Calculated properties

Within r2SCAN, Ca₂Co₂SiC (space group Immm, #71) is found to have a calculated bandgap energy of 0.00 eV. Within r2SCAN, KMo₂Se₄ (space group Pmm2, #25) is found to have a largest atomic magnetic moment of 0.59 μ_B, a saturation magnetic polarisation Js of 0.00 T and an energy of the lowest non-ferromagnetic order relative to the ferromagnetic state of -6 meV per magnetic atom. Within r2SCAN, Na₅Co₃Mn₂O₁₀ (space group C2/m, #12) is found to have a ΔHf of -1.75 eV/atom. Within r2SCAN, Tl2Co3O3(SO4)2 (space group P321) is found to have a theoretical density of 4.77 g/cc, an E_hull (compound itself excluded from the hull) of 85 meV per atom and an energy of cohesion of 4.37 eV/atom. Within r2SCAN, Na2SrMnV2O8 (space group P21/c) is found to have a theoretical density of 3.82 g/cc, an E_hull (compound itself excluded from the hull) of -17 meV per atom and an energy of cohesion of 5.43 eV/atom. Within r2SCAN, NiPtTe (space group Pnma, #62) is found to have a rigidity modulus of 34 GPa and a tensile modulus of 95 GPa. Within PBE, ThUTe₂ (space group P4/mmm, #123) is found to have a net magnetization of 0.00 Bohr magnetons per atom. Within HSE06, AlTaO₄ (space group C2/m, #12) is found to have a calculated Eg^dir of 6.14 eV, a theoretical density of 6.42 g/cc and an E_hull (compound itself excluded from the hull) of -28 meV per atom. In the lab, AlTaO4 (alumotantite, Pbcn) shows a density of 7.47 g/cm³. YbNi₂H₆ (space group C2/m, #12) was studied in r2SCAN (remark: the magnetic order is undecided), where its largest atomic magnetic moment equals 0.30 μ_B, its saturation magnetic polarisation Js equals 0.00 T, its magnitude of the spin polarisation P at the Fermi energy equals 0.0 % and its energy of the lowest non-ferromagnetic order relative to the ferromagnetic state equals -1 meV per magnetic atom. Within r²SCAN+rVV10, PbU₂O₄Cl₄ (space group C2/m, #12) is found to have a theoretical density of 5.95 g/cc, an E_hull (compound itself excluded from the hull) of 29 meV per atom and an energy of cohesion of 5.51 eV/atom. Within HSE06, ZnCN₂ (space group I4̄2d, #122) is found to have a calculated bandgap energy of 4.94 eV. In experiments on ZnCN2 (I-42d), the band gap is 4.32 eV (indirect gap). Within r2SCAN, spinel MnFe2O4 (space group Fd-3m) (transition: Curie) is found to have an energy cost of spin disorder of 105 meV per spin, a fraction of the local moment magnitude retained in the spin-disordered state of 101 % and a change in pressure from ordered to disordered local moments of 1.1 GPa. CuMgI₃ (space group C222, #21) was studied in HSE06, where its calculated Eg^dir equals 3.51 eV. Within r2SCAN, PdSnF8 (space group P-1) (no spin) is found to have a theoretical density of 4.87 g/cc and an energy of cohesion of 3.36 eV/atom. Bi₈B₂₇O₃₆F₉ (space group P1, #1) (ISPIN = 1) was studied in r²SCAN+rVV10, where its volume equals 13.2 Å3/atom. Within G₀W₀@HSE06, CaC2-type BaC₂ is found to have a minimum direct energy gap Eg from HSE06-based G₀W₀ of 4.99 eV and a minimum direct gap minus fundamental gap (G0W0 on HSE06) of 0.73 eV. Within PBEsol, Tl₂Ag₃InTe₄ (space group Pmn2₁, #31) is found to have a calculated Eg^dir of 0.13 eV. EuSnS₂ (space group Pmc2₁, #26) was studied in r²SCAN+rVV10, where its ΔHf equals -1.47 eV/atom. Within r2SCAN, SiH₄ (space group P2₁/c, #14) is found to have a ΔHf of 0.00 eV/atom. Within HSE06, SrNiO2 (space group Cmcm) is found to have a ΔHf of -2.05 eV/atom. Within PBE+D3, Si₂H₄Cl₃ (space group P1, #1) is found to have a net magnetization of 0.00 Bohr magnetons per atom. Within r²SCAN+rVV10, K₄CdZnS₄ (space group Pccm, #49) is found to have a theoretical density of 2.85 g/cc, an E_hull (compound itself excluded from the hull) of 5 meV per atom and an energy of cohesion of 3.12 eV/atom. AgMnF₃ (space group C2/m, #12) was studied in r²SCAN+U (remark: the magnetic order is undecided), where its largest atomic magnetic moment equals 4.20 μ_B, its saturation magnetic polarisation Js equals 0.83 T and its energy of the lowest non-ferromagnetic order relative to the ferromagnetic state equals 0.0 meV per magnetic atom. ThCoSb (space group F4̄3m, #216) was studied in PBE, where its volume equals 23.1 Å3/atom. Within r²SCAN+rVV10, La₂BiSb (space group R3̄m, #166) is found to have a ΔHf of -1.41 eV/atom. La2SnS5 (space group Pbam) was studied in GW (G₀W₀@r²SCAN), where its calculated bandgap energy equals 0.70 eV. Within r²SCAN+rVV10, KRe3O2N4 (space group Amm2) is found to have a theoretical density of 8.11 g/cc, an E_hull (compound itself excluded from the hull) of -1 meV per atom and an energy of cohesion of 5.74 eV/atom. cubic BaSnO3 (space group Pm-3m) was studied in r²SCANh, where its ΔHf equals -2.46 eV/atom. Within r2SCAN, CsBiHf₂O₆ (space group Pmn2₁, #31) is found to have a volume of 14.8 Å3/atom. CoMn₂F₆ (space group P3̄1m, #162) (transition: Curie) was studied in PBE force theorem, mean field, where its MFA Curie temperature from force-theorem Jij equals 357 K. CaNi₂PtO₆ (space group C2, #5) was studied in r2SCAN, where its ΔHf equals -1.41 eV/atom. K₂MgCdF₆ (space group P4/mmm, #123) was studied in HSE06, where its calculated Eg^dir equals 7.23 eV.